MgIr2O4 [Fd-3m], +1% biaxial strain in the (001) plane by PBEsol (remark: without LO-TO splitting) => highest Γ-point phonon frequency 563 1/cm
hexagonal Na2ZrWS4 [P-6m2] by PET-OMAD-S (machine-learned potential) (remark: without LO-TO splitting) => highest Γ-point phonon frequency 365 1/cm
YbNi2SiGe [I4mm] by PBE (remark: without LO-TO splitting) => highest Γ-point phonon frequency 355 1/cm
cubic plumbous fluoride [Fm-3m] by PBEsol (remark: without LO-TO splitting) => highest Γ-point phonon frequency 261 1/cm [experiment: highest zone-centre phonon 257 cm⁻¹ (300 K, Raman scattering)]
monoclinic TiSi2O6 [C2], +1% biaxial strain in the (100) plane by PBEsol (remark: without LO-TO splitting) => highest Γ-point phonon frequency 1102 1/cm
InBCO, two-dimensional (2D) nanosheet by PW91 (remark: without LO-TO splitting) => highest Γ-point phonon frequency 808 1/cm
cubic Si5C3 [P-43m], +3% biaxial strain in the (001) plane by PBEsol+D3 (remark: without LO-TO splitting) => highest Γ-point phonon frequency 664 1/cm
PbGeSi10 [Cm] by PET-OMat-S (machine-learned potential) (remark: without LO-TO splitting) => highest Γ-point phonon frequency 483 1/cm
rhombohedral tantalum(IV) telluride [R-3m], +1.5% uniaxial strain along [11-20] by PBE+D3(BJ) (remark: without LO-TO splitting) => highest Γ-point phonon frequency 219 1/cm
Pb2TeS [P-4m2] by PBEsol (remark: without LO-TO splitting) => highest Γ-point phonon frequency 177 1/cm
rhombohedral ordered AlP0.75As0.25 [R3m], +1.5% shear strain between [0001] and [11-20] by PBE (remark: without LO-TO splitting) => highest Γ-point phonon frequency 447 1/cm
MgCd4ZnS6 [P3m1] by PET-MAD-S 1.6 (machine-learned potential) (remark: without LO-TO splitting) => highest Γ-point phonon frequency 384 1/cm
trigonal MgCd5Te6 [P3m1] by PET-OMAD-S+D3(BJ) (machine-learned potential) (remark: without LO-TO splitting) => highest Γ-point phonon frequency 270 1/cm
Cu3Au-type PtNi3 by PBEsol (remark: without LO-TO splitting) => highest Γ-point phonon frequency 264 1/cm
trigonal ordered AlP0.5As0.5 [P3m1], -4.5% biaxial strain in the (11-20) plane by r2SCAN (remark: without LO-TO splitting) => highest Γ-point phonon frequency 497 1/cm
hexagonal tungsten(IV) sulfide [P6_3/mmc], on the lattice of WSe2 by LDA (remark: without LO-TO splitting) => highest Γ-point phonon frequency 415 1/cm [experiment: WS2 (P63/mmc): highest zone-centre phonon 438 cm⁻¹ (at 300 K, by infrared reflectance, on a pressed pellet)]
orthorhombic ordered In0.25Ga0.75As [Amm2] by r2SCAN (remark: without LO-TO splitting) => highest Γ-point phonon frequency 256 1/cm
Ti5C2N3 [R-3m] by GFN1-xTB (tight binding) (remark: without LO-TO splitting) => highest Γ-point phonon frequency 524 1/cm
WN [P63/mmc] by PET-OMAD-S (machine-learned potential) (remark: without LO-TO splitting) => highest Γ-point phonon frequency 609 1/cm
trigonal RuCrN2 [P3m1] by PET-OMat-S (machine-learned potential) (remark: without LO-TO splitting) => highest Γ-point phonon frequency 603 1/cm
antiferrodistortive strontium titanium trioxide, +1.5% biaxial strain in the (001) plane, other dimensions held by PET-OMat-S (machine-learned potential) (remark: without LO-TO splitting) => highest Γ-point phonon frequency 765 1/cm [experiment: unstrained SrTiO3 (cubic perovskite, Pm-3m): highest zone-centre phonon 546 cm⁻¹ (earlier experimental reports)]
trigonal GaAl2P3 [P3m1] by GFN1-xTB (tight binding) (remark: without LO-TO splitting) => highest Γ-point phonon frequency 390 1/cm
rhombohedral HgZnSTe [R3m], at 4 GPa by PBE (remark: without LO-TO splitting) => highest Γ-point phonon frequency 305 1/cm
antifluorite dilithium selenide by PBE (remark: without LO-TO splitting) => highest Γ-point phonon frequency 336 1/cm